DFT results

Q: What does HSE06@PBE give for 4H-SiC (P63mc) (started as P63mc)?
A: The theoretical band gap is 3.17 eV.
As measured, it has a band gap of 3.23 eV (4H, indirect).

Q: What does HSE06 give for a sheet of W3S4Se2?
A: The theoretical band gap is 2.42 eV.

Q: What does PBEsol give for ZnCdCu4O6 (Cm)?
A: The theoretical band gap is 0.00 eV.

Task: estimate the PBEsol0 result for Sc2Ge2Te5 (P-3m1) (+1% axial strain in the [1-100] direction).
Answer: theoretical band gap 1.66 eV

Task: estimate the GW (G₀W₀@PBE) result for InGa4P5 (I-4).
Answer: theoretical band gap 2.07 eV

Task: estimate the PBEsol result for HgSnSTe (P4/mmm).
Answer: theoretical band gap 0.00 eV

Q: What does PBE give for W4MoN5 (Amm2) ([010] axis strained by +2%, remaining dimensions unchanged)?
A: The theoretical band gap is 0.00 eV.

Q: What does BLYP give for KYNiO3 (Imm2)?
A: The theoretical band gap is 0.34 eV.

Task: estimate the PBEsol result for Ga3PAs2 (P3m1).
Answer: theoretical band gap 0.77 eV

Task: estimate the r2SCAN+SOC result for Hf3ZrTi2N6 (P-1) (under biaxial strain of +0.8% in the (001) plane).
Answer: theoretical band gap 0.00 eV

Task: estimate the PBEsol result for LaScO3 (I4/mcm) (5 GPa).
Answer: theoretical band gap 3.21 eV
Experimentally, LaScO3 (Pnma) at ambient pressure has a band gap of 6.0 eV (onset of optical conductivity).

Q: What does B3LYP give for NaLiC2 (Imm2) (under biaxial strain of +3% in the (010) plane)?
A: The theoretical band gap is 5.25 eV.